Ag₂Cu₂AlInGa₂Se₄Te₄ in C2 / hybrid DFT (HSE06) / mean atomic volume: 27.1 Å3/atom
PuRh3 in Pm-3m / DFT (r2SCAN) / mean atomic volume: 15.6 Å3/atom [experiment: volume = 16.11 Å³/atom (diffraction)]
Hg₂NCl in P6₃/mmc / hybrid DFT (HSE06) / mean atomic volume: 26.6 Å3/atom
SrCuZnGe₂ in P4/nmm / DFT (r2SCAN) / mean atomic volume: 19.4 Å3/atom